{"formula": "Ba2HfPbO6", "sg": "P4/mmm", "case": "(001) plane strained biaxially by +1.5%", "xc": "SCAN", "me* [m0]": 0.20}
{"formula": "ZnGeCl6", "sg": "R-3", "case": "at the lattice parameters of ZnSnCl6", "xc": "r²SCAN+D3(BJ)", "harmonic average of the effective mass of holes over crystal directions [m0]": 2.215}
{"formula": "YScAs2", "sg": "P4/mmm", "xc": "LDA", "ΔEf [eV atom⁻¹]": -1.54}
{"formula": "WMoSe3Te", "sg": "P3m1", "case": "(0001) plane strained biaxially by +1%", "xc": "PBE+D3(BJ)", "length of lattice vector a [Å]": 3.361, "c lattice constant [Å]": 25.86, "mass per unit volume [g/cc]": 8.460, "average distance from each atom to its closest neighbor [Å]": 2.570, "minimum first-shell distance around Te [Å]": 2.699, "longest Te bond length in the first coordination shell [Å]": 2.708}
{"formula": "AlGaPAs", "sg": "Pmc21", "case": "under +2.4% shear between [001] and [010]", "xc": "LAK", "remark": "doubtful", "me* [m0]": 0.27}
{"formula": "In4P3Sb", "sg": "Cm", "xc": "PBEsol", "lowest optical phonon frequency at Γ (imaginary shown as negative) [cm⁻¹]": 37.59}
{"formula": "FeCoNi", "sg": "Imm2", "case": "+3% biaxial strain in the (001) plane, other dimensions held", "xc": "PBE", "electronic density of states near the Fermi level (within about 0.2 eV) [states/eV per atom]": 1.223, "mean Fermi velocity ⟨vF⟩ [10⁵ m/s]": 2.357, "spin polarization ratio near the Fermi energy [%]": -74.18, "largest local spin magnetic moment μ_spin [μ_B]": 2.687, "E(ε) − E(0) [meV/atom]": 25.27, "mean in-plane normal stress in the tension-positive convention [GPa]": 11.47}
{"formula": "zinc blende ZnS", "xc": "HSE06@PBE", "theoretical minimum direct band gap [eV]": 3.390, "observed": "band gap 3.7 eV (295 K, optical transmission)"}
{"formula": "hcp Ni", "sg": "P63/mmc", "xc": "EAM (force field)", "bulk elastic modulus [GPa]": 158, "observed": "Ni (Fm-3m): bulk modulus 177.3 GPa (293 K, unmagnetised, soft)"}
{"formula": "FeB-type HfSi", "case": "-3% biaxial strain in (001), no Poisson relaxation", "xc": "PBE", "average distance from each atom to its closest neighbor [Å]": 2.528, "minimum first-shell distance around Si [Å]": 2.411, "longest Si bond length in the first coordination shell [Å]": 2.839}
{"formula": "Cs2AgBiBr6", "sg": "Fm-3m", "case": "-0.8% biaxial strain in the (001) plane", "xc": "PBEsol", "theoretical band gap Eg [eV]": 1.04, "observed": "unstrained Cs2AgBiBr6 (Fm-3m): band gap 2.3 eV (indirect)"}
{"formula": "LaYAl4", "sg": "F-43m", "xc": "r²SCAN", "electronic density of states near the Fermi level (within about 0.2 eV) [states/eV per atom]": 0.610}
{"formula": "MnFe7", "sg": "P2/m", "xc": "LDA", "remark": "doubtful: it includes the strain energy of another functional's geometry", "ΔEf [eV atom⁻¹]": 0.10}
{"formula": "CuSn3O4", "sg": "Fmm2", "xc": "PW91", "largest local spin magnetic moment μ_spin [μ_B]": 0.441}
{"formula": "cuprite (Cu2O)", "case": "(001) plane strained biaxially by +1.5%", "xc": "PBE", "volume [Å^3/atom]": 13.6, "observed": "unstrained Cu2O (Pn-3m): volume 12.97 Å³/atom (diffraction)"}
{"formula": "Mg5AgAuZn5", "sg": "Pm", "case": "-0.5% biaxial strain in the (010) plane", "xc": "PBE", "remark": "doubtful: the average over energy may be far from the value at the Fermi level itself, and can even change the other way", "electronic density of states near the Fermi level (within about 0.4 eV) [states/eV per atom]": 0.329}